At the DFT (PBEsol) level, Cu₂SiSe₃ [Imm2] shows a volume of 20.3 Å³ per atom. According to PET-OMAD-S (machine-learned potential), K₂PbSe₂ [P-3m1] has an elastic constant C44 of 13.78 GPa, a Poisson's ratio (Hill average) of 0.328, a longitudinal speed of sound in a polycrystal of 2.850 km/s, a transverse speed of sound in a polycrystal of 1.442 km/s and an elastic Debye temperature of 151.5 K. According to DD-RSH-CAM+SOC, RbZn₂BO₃Cl₂ [R32] has a calculated band gap of 8.64 eV. When RbZn2BO3Cl2 (R32) is measured, the optical gap is 6.25 eV (UV absorption edge). According to SevenNet-l3i5+D3(BJ) (machine-learned potential), Zn₂Al₂Se₅ [P-3m1] has a shear modulus (Hill average) of 17.43 GPa, a Young's modulus (Hill average) of 45.29 GPa, an elastic constant C11 of 87.36 GPa, an elastic constant C12 of 40.15 GPa, an elastic constant C13 of 17.40 GPa and an elastic constant C33 of 44.06 GPa. At the MACE-MPA-0 (machine-learned potential) level, In₂BNP₂ [Cm] (uniaxial [001] strain of -1.5%) (remark: without LO-TO splitting) shows a highest zone-center phonon frequency of 656 cm⁻¹. According to DFT-LDA, SnSiO₄ [Pnc2] has a lowest optical phonon at the zone centre (negative if imaginary) of 159.0 cm⁻¹. At the r2SCAN+SOC level, Mo₂Ru₃Al [Cmmm] shows a formation energy of -0.17 eV per atom. At the DFT (PBEsol) level, Sc₅SbBi₄ [Immm] shows a bulk modulus of 66 GPa. According to r2SCAN meta-GGA, SrC₂ (strontium acetylide) [C2/m] (remark: without LO-TO splitting) has a highest zone-center phonon frequency of 1920 cm⁻¹. As measured, SrC2 (I4/mmm) has a highest zone-centre phonon of 1850 cm⁻¹ (powder). According to MACE-MPA-0 (machine-learned potential), Y₄AgGa [P4/mmm] (remark: without LO-TO splitting) has a highest zone-center phonon frequency of 139 cm⁻¹. According to DFT (PBEsol), LaMoN₃ [Cmcm] has a bulk modulus of 136 GPa. At the r2SCAN+D3(BJ) level, ZrHf₂S₃Se₃ [P3m1] (keeping the ZrPt₂S₃Se₃ lattice) shows a mean distance to the nearest neighbour of 2.562 Å and a mean distance from the Hf site to its 6 nearest neighbours of 2.578 Å.